DFT results

At the DFT (r2SCAN) level, alpha-Zn2SiO4 shows a mean electronic relative permittivity of 2.972, a long-wavelength refractive index (mean over directions) of 1.724 and a birefringence (extraordinary less ordinary index) of 0.030. In experiments on it, the refractive index is 1.691 (willemite, at 589 nm) and the size of the birefringence is 0.02 (rhombohedral). According to DFT (r2SCAN), the (100) surface of LaRuFeP2 in I-4m2 (3.9 Å film) has a surface energy of 1.5 J/m2. According to DFT-PBEsol, triclinic Fe4Rh4Ni5 in P-1 has a density of states within about 0.4 eV of the Fermi level of 1.157 states/eV per atom, a spin polarisation near the Fermi level of -15.21 % and a largest spin moment on one atom of 2.788 μB. At the hybrid DFT (HSE06) level, the (11-20) surface plane of hexagonal ZrAuCu in P-6m2 (11.2-Å-thick slab) shows a work function of 4.2 eV. At the DFT (r2SCAN) level, Pt3AuB4 in C222 shows a density of states within about 0.4 eV of the Fermi level of 0.274 states/eV per atom. At the DFT (r2SCAN) level, Sr_K (site 2 of 2) in monoclinic K2LaYO4 in P2/m (1/8 substitution) shows a calculated widest gap near the Fermi level of 3.836 eV and a calculated gap between filled and empty levels of 0.000 eV. At the mBEEF level, the (101) surface of Rh4PdGa5 in P4/mmm (11.6 Å film) shows a work function of 4.1 eV. At the hybrid DFT (HSE06) level, the (11-20) surface plane of trigonal Rb2KAt3 in P-3m1 (10.4-Å-thick slab) shows a surface energy of 0.1 J/m2. At the BEEF-vdW level, the (1 1 0) surface plane of tetragonal IrCo4Al5 in P4/mmm (8.1-Å-thick slab) shows a work function of 5.1 eV. At the r²SCAN+rVV10 level, Ge_Fe in L10 NiFe in P4/mmm (1/16 substitution) shows a density of states within about 0.4 eV of the Fermi level of 0.596 states/eV per atom, a spin polarisation near the Fermi level of -49.99 %, a net spin moment of the cell of 53.24 μB and a largest spin moment on one atom of 2.968 μB. According to r²SCAN+SOC, C_N (site 3 of 3) in hexagonal Nb2Mo3N5 in P-6m2 (1/20 substitution) has a density of states within about 0.4 eV of the Fermi level of 0.418 states/eV per atom. At the DFT-PBEsol level, Pd_Au (site 2 of 2) in monoclinic Au3O4 in P2_1/c (1/12 substitution) shows a density of states within about 0.4 eV of the Fermi level of 0.351 states/eV per atom. At the BLYP level, a neutral Ir vacancy (site 1 of 2) in BaIr in P63/mmc (32-atom cell) shows a density of states within about 0.4 eV of the Fermi level of 1.072 states/eV per atom. At the SevenNet-l3i5 (machine-learned potential) level, a neutral In vacancy (site 1 of 2) in Ti5AuIn4 in P4/mmm (40-atom cell, from the pure elements) shows a formation energy of 2.0 eV. At the DFT (LDA) level, As_Si (12-fold site) in trigonal Ti10Si7 in P-31m (1/14 substitution) (remark: doubtful: it includes the strain energy of another functional's geometry) shows a substitution energy of -0.6 eV. According to hybrid DFT (HSE06), the (11-20) surface plane of rhombohedral CdInAsS in R3m (6.3-Å-thick slab) has a surface energy of 0.5 J/m2. At the hybrid DFT (HSE06) level, the (11-20) surface of Nb2CSi in P63/mmc (6.4 Å film) shows a density of states within about 0.2 eV of the Fermi level of 0.363 states/eV per atom. According to hybrid DFT (HSE06), Pb substituting for Ge in Sn2GeSi3N8 in C2/m (1 in 4) has a calculated widest gap near the Fermi level of 2.142 eV and a calculated gap between filled and empty levels of 2.142 eV. At the DFT-PBEsol level, a (100) thin film of Sc5SiSe4 (roughly 9 Å in thickness, a {310} face of the cubic parent, outermost selenium substituted with tellurium) shows a work function of 3.5 eV. At the DFT (r2SCAN) level, Y2Ni2AlGa3 in Cm shows a volume of 17 Å³/atom. At the optPBE-vdW level, Y8Ti in I4/mmm shows a calculated band gap of 0.0 eV. According to MACE-MPA-0 (machine-learned potential), Sb_Te in tetragonal ordered HgS0.5Te0.5 in P-4m2 (1/8 substitution) has a substitution energy of 0.8 eV. At the hybrid DFT (HSE06) level, cubic Ti6InGaSe in F-43m shows a density of 5.599 g/cm³, a mean distance to the nearest neighbour of 2.572 Å, a lattice constant a of 8.677 Å, a mean distance from Ga to its 12 nearest neighbours of 3.079 Å and a mean distance from In to its 12 nearest neighbours of 3.079 Å. At the DFT (r2SCAN) level, AgGaS2 in Pmn21 shows a volume of 22 Å³/atom. In the lab, AgGaS2 (I-42d) shows a volume of 21.30 Å³/atom (diffraction).